DFT results

PET-MAD-S 1.6+D3(BJ) (machine-learned potential) gives In3AlGa2S3Se3 (Cm) an E_form of -0.73 eV/atom.

PET-MAD-S 1.6 (machine-learned potential) predicts that K4Sb3 (Cmcm) has an E_form of -0.58 eV/atom.

r²SCAN+rVV10 predicts that In3GaN3As (P3m1) (remark: doubtful: it includes the strain energy of another functional's geometry) has an E_form of -0.02 eV/atom.

MACE-MPA-0 (machine-learned potential) predicts that TiCu (P-6m2) has an E_form of 0.11 eV/atom. Experimentally, TiCu (P4/nmm) has a formation enthalpy of -22.25 kJ/mol (calorimetry).

PW91 predicts that Ir2PdNiGe4 (Pm) (remark: doubtful: it includes the strain energy of another functional's geometry) has an E_form of -0.34 eV/atom.

SevenNet-l3i5 (machine-learned potential) gives MnFe2Ni5 (Cmmm) an E_form of -0.06 eV/atom.

MACE-MPA-0 (machine-learned potential) gives Al2NP (P-4m2) (remark: doubtful: it relaxed to a cell whose proportions differ from the given one's by over 8%) an E_form of -0.86 eV/atom.

r2SCAN meta-GGA gives CoPdNi (P3m1) (remark: doubtful: it includes the strain energy of another functional's geometry) an E_form of 0.08 eV/atom.

vdW-DF-cx gives Al5P4As (Imm2) (remark: doubtful: it includes the strain energy of another functional's geometry) an E_form of -0.58 eV/atom.

PW91 gives Ni2GeSi (P2_1/m) (remark: doubtful: it includes the strain energy of another functional's geometry) an E_form of -0.39 eV/atom.

SevenNet-l3i5 (machine-learned potential) predicts that Cs2PtC2 (P-3m1) has an E_form of -0.13 eV/atom.

DFT (PBE) gives ReMo3S3Se2Te3 (Cm) (remark: doubtful: it includes the strain energy of another functional's geometry) an E_form of -0.43 eV/atom.

PBE+rVV10L predicts that Hf3VSe8 (C2/m) (remark: doubtful: it includes the strain energy of another functional's geometry) has an E_form of -1.11 eV/atom.

DFT-LDA gives GaAlO3 (R-3) (remark: doubtful: it includes the strain energy of another functional's geometry) an E_form of -2.78 eV/atom.

PET-OMat-S+D3(BJ) (machine-learned potential) predicts that TiCl4 (P2/c) has an E_form of -1.84 eV/atom.

DFT (PBEsol) gives L12 Ni3Pt an E_form of -0.07 eV/atom.

PBE+rVV10L predicts that Sc2PCl3 (P4/mmm) (remark: doubtful: it includes the strain energy of another functional's geometry) has an E_form of -1.66 eV/atom.

DFT-LDA gives a 2D slab of TiMoTe4 (C2/m) (1 layer) (remark: doubtful: it includes the strain energy of another functional's geometry) an E_form of -0.29 eV/atom.

r2SCAN meta-GGA predicts that MgZn3O4 (Pm) has an E_form of -1.97 eV/atom.

DFT (PBEsol) gives Mg4CdO5 (Immm) an E_form of -2.42 eV/atom.

PBE+D3(BJ) predicts that TaNb5O9Se3 (P31m) has an E_form of -1.80 eV/atom.

PET-MAD-S 1.6 (machine-learned potential) gives tantalum tetratelluride (P4/mcc) an E_form of -0.29 eV/atom.

DFT (PBEsol) gives GaInO3 (R-3) (remark: doubtful: it includes the strain energy of another functional's geometry) an E_form of -1.86 eV/atom.

DFT-LDA predicts that ZrGeSi4N8 (Pm) (remark: doubtful: it includes the strain energy of another functional's geometry) has an E_form of -1.14 eV/atom.

DFT (PBEsol) gives CaCdF4 (R-3m) an E_form of -3.05 eV/atom.

r2SCAN meta-GGA gives GeSb2Se4 (R3m) (remark: doubtful: it includes the strain energy of another functional's geometry) an E_form of -0.22 eV/atom.

DFT (PBEsol) gives Ga4SbAs2P (P-42m) an E_form of -0.25 eV/atom.

PET-OMAD-S (machine-learned potential) predicts that InGa2AlAs3N (Cm) has an E_form of -0.27 eV/atom.

rev-vdW-DF2 predicts that Ge2Bi3SbTe8 (Pm) has an E_form of -0.17 eV/atom.

DFT (PBE) gives In4Ga2ScAlN8 (C2) an E_form of -0.38 eV/atom.

r2SCAN meta-GGA predicts that Mg3Cu2Ag3 (C222) (remark: doubtful: it includes the strain energy of another functional's geometry) has an E_form of -0.07 eV/atom.

AM05 predicts that SbAs3 (R3m) has an E_form of 0.01 eV/atom.